Computed values

crystal  space group  case  method  remark  result  experiment
Ta3Pd  Cmmm  -  EAM (force field)  doubtful: it relaxed to a cell whose proportions differ from the given one's by over 8%  volume 17.6 Å³/atom  -
Cu3Cd  Pm-3m  -  N12-SX  -  density of states within about 0.2 eV of the Fermi level 0.224 states/eV per atom  -
KTiF2BrCl  I4/mmm  -  DFT (PBEsol)  -  volume 21.6 Å³/atom  -
InBPAs  Pmm2  -  DFT (r2SCAN)  -  formation energy 0.04 eV/atom  -
fluorite thorium oxide  -  under 6 GPa pressure  DFT (PBEsol)  -  lowest optical phonon at the zone centre (negative if imaginary) 305.9 cm⁻¹; mean lattice thermal conductivity at 300 K 25.97 W/(m K); mean lattice thermal conductivity at 300 K with a single isotope of each element 26.00 W/(m K)  ThO2 (Fm-3m) at ambient pressure: thermal conductivity 10.1 W/(m K) (293 K)
YZrCu2  Fm-3m  -  WC  -  formation energy -0.08 eV/atom  -
TlCu3S2  C2/m  -  hybrid DFT (HSE06)  -  theoretical band gap 1.21 eV  -
chalcostibite copper antimony disulphide  Pnma  under uniaxial strain of +0.5% in the [001] direction  DFT (r2SCAN)  without LO-TO splitting  highest zone-center phonon frequency 340 cm-1  CuSbS2 (chalcostibite, Pnma): highest zone-centre phonon 335 cm⁻¹ (film, Raman)
Mg2AuN  R-3m  -  DFT (PBEsol)  -  lowest optical phonon at the zone centre (negative if imaginary) 71.77 cm⁻¹  -
Ba2SeH2  I4/mmm  -  MACE-MPA-0 (machine-learned potential)  -  elastic constant C44 15.30 GPa; Poisson's ratio (Hill average) 0.276; longitudinal speed of sound in a polycrystal 3.635 km/s; transverse speed of sound in a polycrystal 2.021 km/s; elastic Debye temperature 229.1 K  -
Ag2ZnZrTe4  I-4  -  hybrid DFT (HSE06)  -  volume 32.6 Å³/atom  -
SiBiSe3  P-31m  constrained to the SiBiTe3 lattice  HSE06+D3  -  theoretical band gap 1.19 eV  -